VSn$_{4}$Te$_{10}$ [P$\bar{3}$m1] (-1% axial strain in the [11$\bar{2}$0] direction) was studied in rVV10, where its lattice constant a equals 4.285 Å, its unit-cell edge length c equals 30.31 Å, its density equals 6.282 g/cc, its mean NN distance equals 2.998 Å, its distance from vanadium to the closest atom in its first coordination shell equals 2.829 Å and its d$_{max}$ from V to its first coordination shell equals 2.839 Å. Within r2SCAN, V9O17 [P-1] (+0.75% biaxial strain in the (001) plane) is found to have a lattice constant a of 5.447 Å, a b-axis length of 7.046 Å, a unit-cell edge length c of 14.43 Å, a density of 4.678 g/cc and an ε$_{⊥}$ (normal to the (001) plane) of -0.538 %. As measured, V9O17 (P-1) has a = 5.422, b = 7.014, c = 14.525 Å (single crystal, single-crystal X-ray diffraction, on the paper's own axes). SnSi4 [I-4m2] (+1% biaxial strain in the (001) plane) was studied in r2SCAN, where its lattice constant a equals 4.036 Å, its unit-cell edge length c equals 28.22 Å, its density equals 3.339 g/cc, its mean NN distance equals 2.431 Å, its distance from tin to the closest atom in its first coordination shell equals 2.562 Å and its d$_{max}$ from Sn to its first coordination shell equals 2.562 Å. Pb$_{6}$S$_{5}$Se [C2/m] (-1.6% axial strain in the [100] direction) was studied in HSE06, where its lattice constant a equals 7.229 Å, its b-axis length equals 12.79 Å, its unit-cell edge length c equals 7.396 Å, its density equals 7.640 g/cc, its mean NN distance equals 2.967 Å and its distance from selenium to the closest atom in its first coordination shell equals 3.043 Å.